{"compound": "MgTh2O2Te3", "space_group": "I4/mmm, #139", "method": "r2SCAN+rVV10", "formation energy per atom [eV atom⁻¹]": -2.40}
{"compound": "Mn2FeOs5", "space_group": "Amm2, #38", "method": "DFT (r2SCAN)", "formation energy per atom [eV atom⁻¹]": 0.02}
{"compound": "AgMgGe22O46", "space_group": "P2/m, #10", "method": "r2SCANh", "formation energy per atom [eV atom⁻¹]": -1.76}
{"compound": "HfZnAlGe", "space_group": "Pmmm", "method": "DFT (r2SCAN)", "formation energy per atom [eV atom⁻¹]": -0.29}
{"compound": "CsNb3O8", "space_group": "Pnma, #62", "method": "hybrid DFT (HSE06)", "formation energy per atom [eV atom⁻¹]": -2.69}
{"compound": "Cs2NaLaH6", "space_group": "Fm-3m, #225", "method": "hybrid DFT (HSE06)", "formation energy per atom [eV atom⁻¹]": -0.26}
{"compound": "LaCoO3 (lanthanum cobalt oxide)", "space_group": "Pnma, #62", "method": "hybrid DFT (HSE06)", "formation energy per atom [eV atom⁻¹]": -2.44, "experimental value": "LaCoO3 (R-3c): formation enthalpy = -1232 kJ/mol (powder, 298.15 K, acid solution calorimetry)"}
{"compound": "Zn17Zr17TaN36", "space_group": "Cm, #8", "method": "DFT (r2SCAN)", "formation energy per atom [eV atom⁻¹]": -1.08}
{"compound": "Hf6Cd4Tl2N3", "space_group": "P3m1", "method": "DFT (r2SCAN)", "formation energy per atom [eV atom⁻¹]": -0.80}
{"compound": "Rb2CaHfO4", "space_group": "P2/c, #13", "method": "r2SCAN+rVV10", "formation energy per atom [eV atom⁻¹]": -2.89}
{"compound": "AuVO4", "space_group": "C2/c, #15", "method": "DFT (r2SCAN)", "formation energy per atom [eV atom⁻¹]": -1.48}
{"compound": "EuCu11SiO4(PO4)3", "space_group": "Cm", "method": "r2SCANh", "formation energy per atom [eV atom⁻¹]": -1.50}
{"compound": "KCuZnTiSe3S", "space_group": "Ama2", "method": "DFT (r2SCAN)", "formation energy per atom [eV atom⁻¹]": -1.09}
{"compound": "CaNi4B", "space_group": "P6/mmm", "method": "DFT-PBEsol", "formation energy per atom [eV atom⁻¹]": -0.28}
{"compound": "A15 Mo3Ga", "space_group": "Pm-3n, #223", "method": "DFT (r2SCAN)", "formation energy per atom [eV atom⁻¹]": -0.19, "experimental value": "formation enthalpy = -66.4 kJ/mol (powder, high-temperature direct synthesis calorimetry)"}
{"compound": "In5As4P", "space_group": "R3m, #160", "method": "DFT (r2SCAN)", "formation energy per atom [eV atom⁻¹]": -0.38}
{"compound": "K2Zn(SeO4)2·6H2O", "space_group": "P21/c", "method": "hybrid DFT (HSE06)", "formation energy per atom [eV atom⁻¹]": -1.15}
{"compound": "Ba3Ca2CuV3O13", "space_group": "P63/m, #176", "method": "DFT (r2SCAN)", "formation energy per atom [eV atom⁻¹]": -2.91}
{"compound": "B2 CuBe", "method": "DFT (r2SCAN)", "formation energy per atom [eV atom⁻¹]": -0.12}
{"compound": "Na7HgIn9Se18", "space_group": "P312, #149", "method": "r2SCAN+rVV10", "formation energy per atom [eV atom⁻¹]": -0.91}
{"compound": "K2TiO2(O2)", "space_group": "Cc, #9", "method": "hybrid DFT (HSE06)", "formation energy per atom [eV atom⁻¹]": -2.09}
{"compound": "CsY8Zr2Co2Ni6Bi8Te4", "space_group": "Pm, #6", "method": "r2SCAN+rVV10", "formation energy per atom [eV atom⁻¹]": -0.87}
{"compound": "ScIn5Al6O18", "space_group": "Cm, #8", "method": "DFT (r2SCAN)", "formation energy per atom [eV atom⁻¹]": -2.71}
{"compound": "SrSc2AsS2", "space_group": "P-3m1, #164", "method": "DFT (r2SCAN)", "formation energy per atom [eV atom⁻¹]": -2.03}